HISS run on ZnHg3S4 (space group Amm2) finished: volume = 25.1 Å³/atom
AM05 run on Fe6ZnGe (space group P4/mmm, no. 123) finished: density of states within about 0.2 eV of the Fermi level = 0.503 states/eV per atom, spin polarisation near the Fermi level = -36.67 %, largest spin moment on one atom = 2.444 μB
HSE run on ThCdNAs (space group R-3m, no. 166), uniaxial strain ε = -1.5% along [11-20] (remark: without LO-TO splitting) finished: highest zone-center phonon = 547 cm-1
rVV10 run on ZnIn2Cl4 (space group C2/m, no. 12) finished: formation energy = -1.13 eV/atom
rev-vdW-DF2 run on Y2Ge (space group R-3m, no. 166) (remark: without LO-TO splitting) finished: highest zone-center phonon = 175 cm-1
GGA-PBEsol run on Nb2VN3 (space group Amm2, no. 38) finished: lattice constant a = 2.787 Å, lattice constant b = 2.874 Å, lattice constant c = 14.88 Å, density = 7.769 g/cm³, mean distance to the nearest neighbour = 2.146 Å
GGA-PBEsol run on RbBaAs (space group P4/nmm, no. 129) (remark: without LO-TO splitting) finished: highest zone-center phonon = 120 cm-1
GGA-PBEsol run on CuZrGe (space group I4/mmm, no. 139) finished: lowest optical phonon at the zone centre (negative if imaginary) = 115.8 cm⁻¹, resistivity from phonons at 300 K (in the basal plane) = 12.49 μΩ cm, resistivity from phonons at 300 K (along c) = 15.04 μΩ cm, electron-phonon coupling constant λ = 0.176, electrons' mean free path at 300 K = 14.47 nm
r²SCAN run on CsCl-type InLa finished: density of states within about 0.2 eV of the Fermi level = 0.468 states/eV per atom, mean Fermi velocity = 4.165 10⁵ m/s, Drude plasma energy (mean over directions) = 3.178 eV, resistivity times mean free path, ρλ (mean over directions) = 32.62 10⁻¹⁶ Ω m²
HISS+SOC run on La2AgNiSb2 (space group P-6m2, no. 187) finished: density of states within about 0.2 eV of the Fermi level = 0.704 states/eV per atom
PET-OMat-S (machine-learned potential) run on AuInPd2 (space group P4/mmm) finished: volume = 17.3 Å³/atom
LDA run on Sr2YScPt4Zn2 (space group C222, no. 21) finished: formation energy = -0.87 eV/atom
GGA-PBEsol run on CsVOBrCl3 (space group P1) (remark: doubtful) finished: static dielectric constant = 7.5
r²SCAN run on YCoAl2 (space group Cmcm, no. 63) (remark: without LO-TO splitting) finished: highest zone-center phonon = 354 cm-1
GGA-PBEsol run on BaNiO3 (space group P63mc, no. 186), uniaxial strain ε = +1.6% along [1-100] finished: volume = 13.1 Å³/atom [measured: unstrained BaNiO3 (P63mc): volume 13.20 Å³/atom (diffraction)]
GGA-PBEsol run on NaFe2IO6 (space group R3, no. 146) finished: volume = 11.8 Å³/atom
r²SCAN+D3(BJ) run on TeS2 (space group P-3m1, no. 164), (0001) biaxial strain, ε = -3% finished: calculated smallest direct gap = 0.743 eV
rMS-RPBEl run on trigonal BaSi2 finished: volume = 25.7 Å³/atom [measured: volume 25.20 Å³/atom (diffraction)]
SG4 run on ScInSb2Te6 (space group Imm2, no. 44) finished: volume = 29.8 Å³/atom
PET-OMAD-S (machine-learned potential) run on W2B (space group I4/mcm, no. 140), (110) biaxial strain, ε = +0.75% finished: volume = 12.3 Å³/atom [measured: unstrained W2B (I4/mcm): volume 12.26 Å³/atom (diffraction)]
HSE run on ZrGeO4 (space group I41/a, no. 88), (100) biaxial strain, ε = +0.8% finished: calculated smallest direct gap = 5.949 eV, energy relative to the unstrained cell = 1.579 meV/atom, mean in-plane stress, positive in tension = 3.000 GPa
GGA-PBEsol run on β-BaZrF6, biaxially strained by +3% in the (001) plane, cell otherwise fixed finished: lowest optical phonon at the zone centre (negative if imaginary) = 61.19 cm⁻¹
GGA-PBEsol run on SrNiGe (space group P4/nmm, no. 129) finished: calculated band gap = 0.00 eV
rVV10 run on MoVTe4 (space group P-6m2, no. 187) finished: largest spin moment on one atom = 1.013 μB